## GeMo2SnTe6 (R3), -0.5% biaxial strain in the (0001) plane
rev-vdW-DF2 results
lattice parameter along the a axis: 7.193 Å
unit cell dimension c: 19.36 Å
density: 6.599 g/cm3
mean nearest-neighbour distance: 2.763 Å
shortest Sn nearest-neighbour distance: 3.025 Å
maximum distance from Sn to its first-shell neighbors: 3.747 Å

## WSeTe, sheet
PBEsol results
lattice parameter along the a axis: 3.377 Å
mean nearest-neighbour distance: 2.591 Å
geometric thickness (center to center of the outermost atoms): 3.489 Å

## PbNbO3 (Pm-3m)
PBEsol results
lattice parameter along the a axis: 4.039 Å
density: 8.773 g/cm3
mean nearest-neighbour distance: 2.187 Å
shortest O nearest-neighbour distance: 2.019 Å
maximum distance from O to its first-shell neighbors: 2.019 Å

## aluminum antimonide (F-43m)
PBE results
lattice parameter along the a axis: 6.218 Å
density: 4.109 g/cm3
mean nearest-neighbour distance: 2.693 Å
shortest Sb nearest-neighbour distance: 2.693 Å
maximum distance from Sb to its first-shell neighbors: 2.693 Å
expt.: a = 6.14 Å (cubic), density = 4.26 g/cm³ (300 K)

## PtIrSi2 (Pmn2_1)
PBEsol results
lattice parameter along the a axis: 3.543 Å
b: 5.428 Å
unit cell dimension c: 6.031 Å
density: 12.70 g/cm3
mean nearest-neighbour distance: 2.404 Å
shortest Pt nearest-neighbour distance: 2.402 Å

## Y3Co8Sn4 (P6_3mc)
PBE results
lattice parameter along the a axis: 8.909 Å
unit cell dimension c: 7.443 Å

## HfZrC2 (R-3m), -1% (0001) biaxial strain
PBEsol results
lattice parameter along the a axis: 3.247 Å
unit cell dimension c: 16.16 Å
density: 9.920 g/cm3
mean nearest-neighbour distance: 2.303 Å
shortest C nearest-neighbour distance: 2.297 Å
maximum distance from C to its first-shell neighbors: 2.319 Å

## Cr3Ga3Al6Si (P6_3/mmc)
PBE results
lattice parameter along the a axis: 7.511 Å
unit cell dimension c: 7.848 Å

## Pt6GeSi2 (P-62m)
PBE results
lattice parameter along the a axis: 6.668 Å
unit cell dimension c: 3.566 Å
density: 15.71 g/cm3
mean nearest-neighbour distance: 2.457 Å
shortest Si nearest-neighbour distance: 2.383 Å
maximum distance from Si to its first-shell neighbors: 2.383 Å

## LaPt2Si2 (P4/nmm)
PBE results
lattice parameter along the a axis: 4.330 Å
unit cell dimension c: 9.906 Å
density: 10.46 g/cm3
mean nearest-neighbour distance: 2.635 Å
shortest Pt nearest-neighbour distance: 2.470 Å
maximum distance from Pt to its first-shell neighbors: 2.516 Å
expt.: a = 4.291, c = 9.836 Å (polycrystal, 295 K, powder X-ray diffraction)

## BaAl4 (I4/mmm)
PBEsol results
lattice parameter along the a axis: 4.521 Å
unit cell dimension c: 11.22 Å
density: 3.551 g/cm3
mean nearest-neighbour distance: 2.835 Å
expt.: a = 4.539, c = 11.17 Å (tetragonal), density = 3.54 g/cm³ (X-ray density)

## KHg2 (Imma)
PBE results
remark: doubtful
lattice parameter along the a axis: 5.370 Å
unit cell dimension c: 9.425 Å
mean nearest-neighbour distance: 3.319 Å
shortest Hg nearest-neighbour distance: 3.139 Å
maximum distance from Hg to its first-shell neighbors: 3.240 Å
expt.: a = 5.16, b = 8.1, c = 8.77 Å (diffraction, on the paper's own axes)

## Mn2AlO3F (Pnma)
PBE+U results
lattice parameter along the a axis: 10.34 Å
b: 3.302 Å
unit cell dimension c: 10.84 Å

## ZrAgZnC2 (I-4m2), -2.4% (001) biaxial strain
PBE results
lattice parameter along the a axis: 3.960 Å
unit cell dimension c: 11.84 Å
density: 5.163 g/cm3
mean nearest-neighbour distance: 2.118 Å
shortest C nearest-neighbour distance: 2.089 Å
maximum distance from C to its first-shell neighbors: 2.163 Å

## KLaZr2O6 (Amm2)
r²SCAN results
lattice parameter along the a axis: 8.337 Å
b: 5.821 Å
unit cell dimension c: 5.858 Å
density: 5.333 g/cm3
mean nearest-neighbour distance: 2.194 Å

## GaIn5N6 (P3m1), uniaxial [0001] strain of -2.4%
PBEsol results
lattice parameter along the a axis: 3.504 Å
unit cell dimension c: 16.55 Å
density: 6.868 g/cm3
mean nearest-neighbour distance: 2.094 Å
shortest N nearest-neighbour distance: 1.919 Å
maximum distance from N to its first-shell neighbors: 2.165 Å

## YGaAlN3 (P2_1), uniaxial [010] strain of +2.4%
PBE results
lattice parameter along the a axis: 5.814 Å
b: 5.349 Å
unit cell dimension c: 5.874 Å
density: 4.765 g/cm3
mean nearest-neighbour distance: 1.976 Å
shortest N nearest-neighbour distance: 1.897 Å

## Fe3Co2Pt (P2/m), +0.75% (001) biaxial strain
PBE results
lattice parameter along the a axis: 2.608 Å
b: 3.861 Å
unit cell dimension c: 7.516 Å
density: 10.66 g/cm3
mean nearest-neighbour distance: 2.454 Å
shortest Pt nearest-neighbour distance: 2.608 Å

## SnZnS2 (R3m), +2.4% (0001) biaxial strain
rev-vdW-DF2 results
lattice parameter along the a axis: 3.926 Å
unit cell dimension c: 22.90 Å
density: 4.045 g/cm3
mean nearest-neighbour distance: 2.467 Å
shortest S nearest-neighbour distance: 2.294 Å
maximum distance from S to its first-shell neighbors: 2.640 Å

## Pb2HfZrO6 (I4mm)
PBEsol results
lattice parameter along the a axis: 5.811 Å
unit cell dimension c: 8.419 Å
density: 9.114 g/cm3
mean nearest-neighbour distance: 2.130 Å

## In7AlP7As (Pm)
r²SCAN results
lattice parameter along the a axis: 7.194 Å
b: 4.153 Å
unit cell dimension c: 13.78 Å
density: 4.598 g/cm3
mean nearest-neighbour distance: 2.509 Å
interaxial angle β in the conventional cell: 100.0 degrees

## Ti4ZnPbC2 (P-6m2)
PBE results
lattice parameter along the a axis: 3.149 Å
unit cell dimension c: 13.85 Å
density: 6.817 g/cm3
mean nearest-neighbour distance: 2.341 Å
shortest Ti nearest-neighbour distance: 2.130 Å
maximum distance from Ti to its first-shell neighbors: 2.136 Å

## InTaN2O (C2/m), pressure: 3 GPa
PBEsol results
lattice parameter along the a axis: 7.697 Å
b: 7.825 Å
unit cell dimension c: 5.357 Å
density: 9.460 g/cm3
mean nearest-neighbour distance: 2.049 Å
shortest Ta nearest-neighbour distance: 2.015 Å

## SnGe (I-4m2)
LDA results
lattice parameter along the a axis: 5.421 Å
unit cell dimension c: 2.997 Å
density: 7.215 g/cm3
mean nearest-neighbour distance: 2.812 Å
minimum Sn–neighbor distance d_min: 2.812 Å

## EuNi2As2 (I4/mmm), +0.8% (001) biaxial strain
PBE results
lattice parameter along the a axis: 4.142 Å
unit cell dimension c: 10.05 Å
density: 8.075 g/cm3
mean nearest-neighbour distance: 2.546 Å
shortest As nearest-neighbour distance: 2.377 Å
maximum distance from As to its first-shell neighbors: 2.377 Å
expt.: unstrained EuNi2As2 (tetragonal ThCr2Si2-type, I4/mmm): a = 4.114, c = 10.091 Å (single crystal, 300 K, diffraction)

## Au2IrV2C5 (Imm2)
PBE results
lattice parameter along the a axis: 2.674 Å
b: 12.26 Å
unit cell dimension c: 6.589 Å

## Mg2V3FeO8 (C2/m)
PBE+U results
lattice parameter along the a axis: 10.49 Å
b: 6.028 Å
unit cell dimension c: 6.041 Å
interaxial angle β in the conventional cell: 125.0 degrees

## strontium hafnate (P4mm)
PBEsol results
lattice parameter along the a axis: 4.110 Å
unit cell dimension c: 4.133 Å
density: 7.470 g/cm3
mean nearest-neighbour distance: 2.181 Å
expt.: SrHfO3 (perovskite): density = 7.74 g/cm³ (from unit-cell volume)

## PtNi3Al4 (R3), pressure: 1.5 GPa
PBEsol results
lattice parameter along the a axis: 6.564 Å
unit cell dimension c: 8.083 Å
density: 7.912 g/cm3
mean nearest-neighbour distance: 2.416 Å
shortest Pt nearest-neighbour distance: 2.480 Å
maximum distance from Pt to its first-shell neighbors: 2.873 Å

## Cu3TeS3Cl (R3m)
PBE results
lattice parameter along the a axis: 7.438 Å
unit cell dimension c: 10.33 Å
density: 4.527 g/cm3
mean nearest-neighbour distance: 2.332 Å
shortest Cl nearest-neighbour distance: 2.465 Å
maximum distance from Cl to its first-shell neighbors: 2.465 Å
expt.: a = 7.35, c = 10.387 Å (diffraction)

## TaTiN2 (Cm), Imm2 atomic arrangement with 62% mixed pairs
PBE results
lattice parameter along the a axis: 5.854 Å
b: 11.20 Å
unit cell dimension c: 2.929 Å
density: 10.26 g/cm3
mean nearest-neighbour distance: 2.171 Å

## Mn2GaAl2Ge (P4mm), -0.8% (001) biaxial strain
PBE results
lattice parameter along the a axis: 3.842 Å
unit cell dimension c: 6.056 Å
density: 5.688 g/cm3
mean nearest-neighbour distance: 2.563 Å
shortest Ga nearest-neighbour distance: 2.569 Å
maximum distance from Ga to its first-shell neighbors: 2.718 Å